formula	space group	case	functional	remark	net magnetic moment [μB per atom]	experiment
Co7PtPd6	P4/mmm	at 8 GPa	DFT (PBEsol)	-	1.08	-
Cr2F3Cl3	-	sheet, +1.6% uniaxial strain in its plane, at right angles to a shortest lattice vector	DFT (PBE)	-	0.75	-
TiYLu2O6	R32	-	DFT (PBE)	-	0.10	-
BaSrNiWO₆	F4̄3m	uniaxial [001] strain of -1.6%	DFT (r2SCAN)	-	0.20	-
FePdAgIn	F4̄3m	at 2 GPa	DFT (PBE)	-	0.77	-
MnFeCo₃Ni₃	P4̄m2	(001)-plane biaxial strain: -1%	DFT (PBEsol)	-	1.39	-
SrNi₅	P6/mmm	in the unit cell of LaNi₅	DFT (PBE)	-	0.35	-
MnMg2S3	I-4m2	-	DFT (PBEsol)	-	0.00	-
NbMnPb	P6̄2m	-	DFT (PBE)	-	0.99	-
RuWNiAl	F4̄3m	in the unit cell of RuCoNiAl	DFT (PBE)	-	0.00	-
VHfZrNbO₈	I4̄	-	DFT-LDA	-	0.17	-
MnFe2Al	I4/mmm	-	DFT-LDA	-	0.00	MnFe2Al (Fm-3m): saturation moment per atom 0.33 μB (spontaneous magnetisation)
Co2Ni2Cu	R3m	-0.75% biaxial strain in the (0001) plane	DFT-LDA	-	0.84	-
FeI2	P-3m1	-3% biaxial strain in the (0001) plane	DFT-LDA	-	0.00	-
LaAgV₂O₆	P4/mmm	at 8 GPa	DFT (PBE)	-	0.13	-
Sr₃InCrO₆	R3̄c	-	DFT (r2SCAN)	-	0.00	-
Li₃Fe₃PdO₈	R3̄m	(0001)-plane biaxial strain: +1.6%	DFT (r2SCAN)	-	1.00	-
Ca₂Mn₃O₈	C2/m	-	WC	-	0.69	-
Zr5VN6	C2/m	-	optB88-vdW	-	0.14	-
VPtSi	F4̄3m	in the unit cell of VNiSi	DFT (PBE)	-	0.29	-
BaFe₂HfO₆	R3	-	SCAN	-	0.00	-
EuCd₂As₂	P3̄m1	-	DFT (PBE)	-	1.39	saturation moment per atom 1.42 μB (trigonal layered, in a saturating field, 2 K, SQUID magnetisation)
VMn2Tl	Fm-3m	on the lattice of VMn2Al	BLYP	doubtful	0.47	-
Mg₂Co₃O₅	I4̄m2	-	vdW-DF-cx	-	0.75	-